At the r2SCAN level, Pd4ZnAlI in No. 123 shows a calculated bandgap of 0.00 eV.

According to SCAN, PbO (lead(II) oxide) in No. 148 has an E_f of -1.06 eV/atom. In experiments on PbO (phase not stated), the formation enthalpy is -52.1 kcal/mol (298 K).

At the r2SCAN level, the (21-30) surface plane of ε-Fe3Ge shows a WF of 4.35 eV.

At the r2SCAN+U level, the (100) surface plane of Ni2V2O7 (nickel pyrovanadate) in No. 14 shows a specific surface energy of 0.85 J/m2.

At the r2SCAN level, LaAc2V2N6 in No. 139 shows a calculated bandgap of 0.00 eV.

According to r2SCAN+U, Bi2NiO6 in No. 150 has an E_f of -0.99 eV/atom.

At the rev-vdW-DF2 level, ArXe35 in No. 187 shows an average volume per atom of 59.6 Å³/atom.

According to r2SCAN+rVV10, BaTe2 (barium ditelluride) in No. 140 has an E_f of -1.43 eV/atom.

According to HSE06, Mg4InAsTe4 in Cmc21 has a calculated bandgap of 2.56 eV.

At the HSE06 with spin-orbit coupling level, NaBiS2 (sodium bismuth sulfide) in No. 166 shows a calculated bandgap of 1.48 eV. Measurements on NaBiS2 (alloy, Fm-3m) find a band gap of 1.4 eV (nanostructure, optical absorption).

At the r2SCAN+D4 level, YGeTe in P-3m1 shows a shear elastic modulus of 13 GPa and an elastic modulus of 33 GPa.

According to r2SCAN, In2Mo5O10 in No. 2 has a net magnetization of 0.00 μ_B/atom.

At the HSEsol level, SrCa3O4 in Pm-3m shows an E_f of -3.00 eV/atom.

At the r2SCAN+rVV10 level, the (041) surface of RhPd4Ga2Ge in Pbam shows a WF of 4.96 eV.

At the r2SCAN level, MnB3 in No. 166 shows an E_f of -0.04 eV/atom.

According to r2SCAN+rVV10, the (001) surface plane of famatinite (Cu3SbS4) has a specific surface energy of 0.60 J/m2.